Simulation summary

Task: estimate the DFT (PBE) result for a freestanding sheet of MoSeTe (+1.5% in-plane uniaxial strain perpendicular to the shortest lattice vector) (remark: doubtful).
Answer: ionization potential (IP) 5.52 eV

Q: What does PET-OMat-S (machine-learned potential) give for FeSi-type RuSi (No. 198)?
A: The average volume per atom is 13.3 Å^3/atom.

Task: estimate the optB88-vdW result for 2H-MoTe2 (P63/mmc).
Answer: calculated smallest valence-to-conduction band gap at the same k-point 0.911 eV
In the lab, it shows a smallest direct gap of 1.06 eV (spectroscopic ellipsometry).

Task: estimate the GW (G0W0 from PBE) result for cinnabar-type HgSe ((0001) plane strained biaxially by +0.75%).
Answer: calculated smallest valence-to-conduction band gap at the same k-point 1.233 eV
When unstrained HgSe (F-43m) is measured, the band gap is 0.0 eV (zero-gap material).

Q: What does rigid-ion Morse (force field) give for BaGe2O5 (No. 2) (remark: without LO-TO splitting)?
A: The highest-frequency Γ mode without LO–TO splitting is 887 cm-1.

Q: What does r2SCAN meta-GGA give for NbTi3Si2Ge2 (No. 25) ((001) plane strained biaxially by -0.8%)?
A: The lattice parameter a is 2.914 Å, the unit-cell edge length b is 8.364 Å, the lattice parameter c is 5.119 Å, the calculated density is 5.829 g/cm3, the ⟨d_NN⟩ is 2.674 Å and the minimum first-shell coordination distance d_min of Si is 2.658 Å.

Q: What does SevenNet-0 (machine-learned potential) give for a freestanding sheet of WSSe (biaxial in-plane strain ε = +1%) (remark: without LO-TO splitting)?
A: The highest-frequency Γ mode without LO–TO splitting is 386 cm-1.

Q: What does rev-vdW-DF2 give for ZrN (P63/mmc) (+1% uniaxial strain along [0001])?
A: The softest optical mode frequency at q = 0 (negative if unstable) is 172.6 cm-1.